Simulation summary

formula	symmetry	system	functional	remark	result	expt.
TaNbVN3	P3m1	+0.5% biaxial strain in the (0001) plane	r²SCAN-L	-	volume per atom 10.3 Å3/atom	-
YHfGe	I4/mmm	-	r2SCAN	-	density 8.277 g cm⁻³; average nearest-neighbor distance 2.943 angstrom; lattice parameter along the a axis 4.184 angstrom; c-axis lattice parameter 15.59 angstrom; average of the 8 shortest interatomic distances from the Hf site 2.924 angstrom	-
SnSi6C3Ge4	R3m	-	r2SCAN	-	lattice parameter along the a axis 3.634 angstrom; c-axis lattice parameter 63.02 angstrom; density 4.243 g cm⁻³; average nearest-neighbor distance 2.107 angstrom	-
La2SiO5	C2/c	+3% biaxial strain in the (001) plane	AM05	-	effective mass of electrons 0.69 m_0	-
CrTiNbN3	P3m1	-	SevenNet-0 (machine-learned potential)	-	lowest optical phonon frequency at Γ (imaginary shown as negative) 89.07 1/cm	-
BaLa2O2	I4/mmm	+2% biaxial strain in the (110) plane	r2SCAN	-	volume per atom 35.9 Å3/atom	-
Pt6CuSb	P4/mmm	P4/mmm order with 33% unlike pairs	MACE-MPA-0 (machine-learned potential)	-	volume per atom 15.8 Å3/atom	-
LiBa2PtO6	P4/mmm	-	PBEsol	-	calculated band-gap energy 0.00 eV	-
NaCl-type HgS	-	-	rev-vdW-DF2	-	average DOS within approximately ±0.2 eV of the Fermi level 0.491 states/eV per atom; Fermi-surface average of vF 5.491 10⁵ m/s; Hill shear modulus 19.76 GPa; Young's modulus E in the Hill approximation 54.42 GPa; total-energy difference E − E_P3221 111.3 meV per atom; Poisson's ratio (Voigt–Reuss–Hill average) 0.377	-
GeBi2S2Te2	Pmm2	at 2 GPa	B3LYP	-	volume per atom 31.2 Å3/atom	-
C4H5N3O2	P1	-1% uniaxial strain along [010]	r²SCAN+D3(BJ)	-	volume per atom 9.2 Å3/atom	unstrained C4H5N3O2 (P1): volume = 9.69 Å³/atom (105 K, diffraction)
alpha-MoCl4	C2/m	on the lattice of NbCl4	HSE06	doubtful: the cells may be in different spin or electronic states, so their differences needn't come from the stated change	net spin moment 0.20 μ_B/atom	-
Ni3Au2AgBi2	Amm2	-	PET-OMat-S (machine-learned potential)	-	lowest optical phonon frequency at Γ (imaginary shown as negative) 27.35 1/cm	-
Tl3AsSe3	R3m	+1.5% uniaxial strain along [1-100]	PBEsol	-	E(ε) − E(0) -0.213 meV per atom; σ (uniaxial, tension positive) -0.046 GPa	-
La2Zr2Se7	Fd-3m	-	SevenNet-l3i5 (machine-learned potential)	-	bulk modulus B 67 GPa	-
Ba2CoNaN	P4/mmm	-	BEEF-vdW	-	calculated band-gap energy 0.00 eV	-
ScTaPd6	P4/mmm	-	PBEsol	-	average DOS within approximately ±0.4 eV of the Fermi level 0.463 states/eV per atom	-
ZrTiSe2Te2	P3m1	at 1.5 GPa	r²SCAN+D3(BJ)	-	volume per atom 25.3 Å3/atom	-
CAl4I6O	R3m	-	rVV10	-	volume per atom 35.3 Å3/atom	-
NaScTi2O6	R3	-	PBEsol	-	volume per atom 10.8 Å3/atom	-
Pt2NiAl3	P-4m2	at 12 GPa	PBEsol	-	average DOS within approximately ±0.2 eV of the Fermi level 0.469 states/eV per atom	-
GeSb2S4	R-3m	-	r²SCAN+rVV10	-	E_f -0.12 eV per atom	-
In2AlSb3	I4/mmm	+3% uniaxial strain along [110]	rVV10	-	average DOS within approximately ±0.2 eV of the Fermi level 0.614 states/eV per atom	-
Cs2CdClI3	Immm	-	BEEF-vdW	-	volume per atom 47.1 Å3/atom	-
Ti3MoC3N	R3m	-0.75% biaxial strain in the (10-10) plane	PBEsol	-	volume per atom 9.7 Å3/atom	-
TiRhCoPb	R3m	-	MS1	-	maximum local spin moment 1.649 μB	-
Sb4As2SeS2	P-1	C2/m order	MS-B86bl	-	average DOS within approximately ±0.4 eV of the Fermi level 0.188 states/eV per atom	-
PdNi5	P-62m	-	PET-OMat-S (machine-learned potential)	-	lowest optical phonon frequency at Γ (imaginary shown as negative) 120.2 1/cm	-
HfSe2	P42/nmc	-	PBEsol	-	volume per atom 23.0 Å3/atom	-
Ti5Ru3	Im-3m	-	HSE12s	-	bulk modulus B 207 GPa	-
C6H3I3	P212121	at 4.5 GPa	HSE06+D3	-	calculated band-gap energy 3.62 eV	-
YGa3	Pm-3m	on the lattice of YPt3	PBEsol	-	lowest optical phonon frequency at Γ (imaginary shown as negative) 120.3 1/cm	-